Calculated properties

rev-vdW-DF2 run on SnZrS₂Se₂, two-dimensional (2D) nanosheet (remark: doubtful) finished: work function = 6.36 eV
GFN1-xTB (tight binding) run on Ga₂Al₄PNAs₄ in C222 finished: bulk modulus = 67 GPa
DFT (PBE) run on intermetallic Nb₆FeCo₆Zn₁₆ in Fm3̄m finished: lattice constant a = 11.80 Å
MACE-MPA-0 (machine-learned potential) run on intermetallic In₂AlBi₃ in P3m1 finished: shear modulus (Hill average) = 11.17 GPa, Young's modulus (Hill average) = 30.15 GPa, elastic constant C11 = 51.27 GPa, elastic constant C12 = 26.41 GPa, elastic constant C13 = 23.63 GPa, elastic constant C33 = 51.76 GPa
PBE+D3(BJ) run on Zn₂Cl₃Br in P3m1 finished: energy of formation = -1.13 eV/atom
PBE+U run on cesium nickel tin oxide (CsNiSnO₄) in P2₁ finished: net moment = 0.00 μB/atom
DFT (r2SCAN) run on Ge₃SiC₂ in P3m1, 4 GPa finished: calculated band gap = 0.00 eV
DFT (PBE) run on M'-type yttrium orthotantalate, (010)-plane biaxial strain: +2% finished: lattice constant a = 5.247 Å, lattice constant b = 5.417 Å, lattice constant c = 5.439 Å, density = 7.216 g/cm³, mean distance to the nearest neighbour = 2.003 Å, shortest distance from Y to its first shell of neighbours = 2.349 Å; vs measured: YTaO4 (M' monoclinic, P2/c): density 7.55 g/cm³ (lightly doped phosphor); YTaO4 (P2/c): a = 5.11, c = 5.292 Å (XRD, on the paper's own axes)
SevenNet-l3i5 (machine-learned potential) run on yttrium aluminum silicide (YAlSi) in Cmcm finished: volume = 19.7 Å³/atom; vs measured: volume 19.57 Å³/atom (diffraction)
rev-vdW-DF2 run on WNbS₃Se in P3m1, (0001)-plane biaxial strain: +1.5% finished: strain normal to the (0001) plane = -0.503 %
DFT-LDA run on In4Al2N3P3 in Cm finished: energy of formation = -0.32 eV/atom
DFT (r2SCAN) run on ferrite (elemental iron) finished: elastic Debye temperature = 422.2 K; vs measured: Debye temperature 470 K (α, bulk)
GW (G0W0 from PBE) run on KAgAlF5 in Pmmm finished: calculated band gap = 6.86 eV
DFT (PBEsol) run on intermetallic RuCo in P3m1, uniaxial strain ε = -0.8% along [0001] finished: volume = 11.9 Å³/atom
DFT (PBE) run on intermetallic Mo₂Fe in Fmmm, uniaxial strain ε = +3% along [001] finished: spin polarisation near the Fermi level = 8.99 %, largest spin moment on one atom = 2.297 μB, uniaxial stress, positive in tension = 7.039 GPa
SevenNet-l3i5 (machine-learned potential) run on Hf2ZrNbO8 in Pmm2, -1.5% uniaxial strain along [100] finished: volume = 11.4 Å³/atom
hybrid DFT (HSE06) run on wurtzite GaAs in P63mc finished: calculated band gap = 1.38 eV; vs measured: GaAs (phase not stated): band gap 1.42 eV (approximate, undoped)
DFT (PBEsol) run on Fe3Co2Ni in P4/mmm, +3% biaxial strain in the (001) plane finished: density of states within about 0.2 eV of the Fermi level = 1.026 states/eV per atom, spin polarisation near the Fermi level = -69.31 %, largest spin moment on one atom = 2.764 μB
DFT (PBEsol) run on hafnium titanium nitride (Hf₄Ti₃N₇) in R3̄m, uniaxial strain ε = +4.5% along [0001] finished: density of states within about 0.4 eV of the Fermi level = 0.355 states/eV per atom, energy relative to the unstrained cell = 23.20 meV/atom, uniaxial stress, positive in tension = 15.77 GPa
PET-OMat-S (machine-learned potential) run on Fe3Co2O5 in R-3m (remark: doubtful: it relaxed to a cell whose proportions differ from the given one's by over 8%) finished: volume = 10.3 Å³/atom
hybrid DFT (HSE06) run on SnZnO2 in Pm, at 4 GPa (remark: doubtful: the step to a band edge, which was taken from another method's bands, may not hold here) finished: calculated smallest direct gap = 0.885 eV
r2SCAN+rVV10 run on Ge₂SSe, two-dimensional (2D) nanosheet (remark: doubtful: it relaxed to a cell whose proportions differ from the given one's by over 8%) finished: hole mass (harmonic mean over directions) = 0.463 m_e, mean in-plane Young's modulus of the sheet = 27.66 N/m
DFT (PBE) run on NbIrCoNi in Pmmm finished: volume = 13.3 Å³/atom
GFN1-xTB (tight binding) run on ε-cobalt monosilicide, (001)-plane biaxial strain: -3% (remark: without LO-TO splitting) finished: top optical phonon = 471 cm-1; vs measured: unstrained CoSi (P213): highest zone-centre phonon 420 cm⁻¹ (single crystal, infrared reflectivity)
DFT (PBEsol) run on NbSeTe, two-dimensional (2D) nanosheet finished: mean distance to the nearest neighbour = 2.639 Å, height between the outermost atoms = 3.883 Å, lattice constant a = 3.457 Å, lattice constant b = 6.114 Å, mean distance from the Nb site to its 6 nearest neighbours = 2.687 Å
RPBE run on VPtNi in Imm2 finished: energy of formation = -0.42 eV/atom
PET-MAD-S 1.6 (machine-learned potential) run on Al3P2As in Cc finished: shear modulus (Hill average) = 44.98 GPa, Young's modulus (Hill average) = 112.5 GPa, highest zone-centre vibration of the computed cell = 427.9 cm⁻¹, energy relative to the Imm2 order = -0.404 meV/atom
DFT (PBE) run on SrZnO2 in Pnma finished: shear modulus (Hill average) = 49.91 GPa, Young's modulus (Hill average) = 126.4 GPa, Poisson's ratio (Hill average) = 0.266, longitudinal speed of sound in a polycrystal = 5.383 km/s, transverse speed of sound in a polycrystal = 3.038 km/s, elastic Debye temperature = 415.4 K
TPSS run on gallium aluminum oxide (GaAlO₃) in R3m, (0001)-plane biaxial strain: -2% finished: volume = 9.6 Å³/atom
DFT (r2SCAN) run on Ti2MoN3 in P-3m1 finished: density of states within about 0.2 eV of the Fermi level = 0.492 states/eV per atom
DFT (PBE) run on indium gallium aluminum sulfide (In₂GaAlS₆) in P6̄m2 finished: energy of formation = -0.62 eV/atom
DFT (r2SCAN) run on KMn4Fe3O12 in Im-3 finished: net moment = 0.05 μB/atom